Band gap: calculated and measured

### NiPtSi (P-62m)
| source | value | notes |
|---|---|---|
| LDA | 0.00 eV | calculated |
| PBEsol | 0.00 eV | calculated |
| r2SCAN | 0.00 eV | calculated |
| measured | 0 eV | metallic, no gap |

### LiFeP2O7 (P21)
| source | value | notes |
|---|---|---|
| PBE+U | 2.40 eV | calculated |
| HSE06 | 4.17 eV | calculated |
| r2SCAN+U | 3.00 eV | calculated |
| measured | 2.58 eV | optical gap, single crystal, absorption edge in optical transmission |

### La2Sb (I4/mmm)
| source | value | notes |
|---|---|---|
| r2SCAN | 0.00 eV | calculated |
| revPBE | 0.00 eV | calculated |
| PBE | 0.00 eV | calculated |
| PW91 | 0.00 eV | calculated |
| PBEsol | 0.00 eV | calculated |
| LDA | 0.00 eV | calculated |
| HSE06 | 0.00 eV | calculated |
| revTPSS | 0.00 eV | calculated |
| measured | 0 eV | a metal, no gap |

### Ag2NiO2 (C2/m)
| source | value | notes |
|---|---|---|
| PBE | 0.00 eV | calculated |
| r2SCAN+rVV10 | 0.00 eV | calculated |
| HSE06 | 0.00 eV | calculated |
| r2SCAN | 0.00 eV | calculated |
| measured | 0 eV | a metal, no gap |